{"formula": "BaMoS₃", "sg": "P6₃/mmc", "xc": "CHGNet 0.3.0 (machine-learned potential)", "remark": "doubtful: it relaxed to a cell whose proportions differ from the given one's by over 8%", "mean atomic volume [A^3/atom]": 23.1}
{"formula": "KMgAs", "sg": "P6₃mc", "xc": "PET-OMat-S (machine-learned potential)", "mean atomic volume [A^3/atom]": 33.6}
{"formula": "Li₄BaP₂", "sg": "I4₁/amd", "xc": "PET-MAD-S 1.6 (machine-learned potential)", "mean atomic volume [A^3/atom]": 25.2}
{"formula": "MnFeCo", "sg": "P3m1", "xc": "DFT (PBEsol)", "mean atomic volume [A^3/atom]": 10.1}
{"formula": "Hf3ZrSi4S4", "sg": "I4mm", "xc": "DFT (PBEsol)", "mean atomic volume [A^3/atom]": 16.3}
{"formula": "silica", "sg": "P6₃22", "xc": "DFT (PBE)", "mean atomic volume [A^3/atom]": 16.2, "lab value": "SiO2 (P3121): volume 12.58 Å³/atom (diffraction)"}
{"formula": "InGaAs2", "sg": "Cm", "xc": "DFT (PBEsol)", "mean atomic volume [A^3/atom]": 25.4}
{"formula": "ZnCdHg8S10", "sg": "C222", "xc": "DFT (PBE)", "mean atomic volume [A^3/atom]": 26.2}
{"formula": "zinc-blende SnC", "sg": "F-43m", "xc": "PET-MAD-S 1.6 (machine-learned potential)", "mean atomic volume [A^3/atom]": 16.1}
{"formula": "A15 Nb₃Pb", "sg": "Pm3̄n", "xc": "MACE-MPA-0 (machine-learned potential)", "mean atomic volume [A^3/atom]": 19.4, "lab value": "volume 18.30 Å³/atom (diffraction)"}
{"formula": "CuAu-ordered InGaSb₂", "sg": "P4̄m2", "xc": "PET-OMAD-S (machine-learned potential)", "mean atomic volume [A^3/atom]": 31.5}
{"formula": "MgHg2", "sg": "I4/mmm", "xc": "DFT (PBEsol)", "mean atomic volume [A^3/atom]": 21.2, "lab value": "volume 21.60 Å³/atom (diffraction)"}
{"formula": "KTlCl₂", "sg": "P3̄m1", "xc": "DFT (PBEsol)", "mean atomic volume [A^3/atom]": 30.9}
{"formula": "MgCdZn3Se5", "sg": "R3m", "xc": "PBE+D3", "mean atomic volume [A^3/atom]": 25.0}
{"formula": "chalcopyrite copper indium diselenide", "xc": "DFT (PBE)", "mean atomic volume [A^3/atom]": 25.5, "lab value": "volume 24.30 Å³/atom (293 K, diffraction)"}
{"formula": "Ti₂N₂ClBr", "sg": "R3m", "xc": "PET-OMat-S+D3(BJ) (machine-learned potential)", "mean atomic volume [A^3/atom]": 15.3}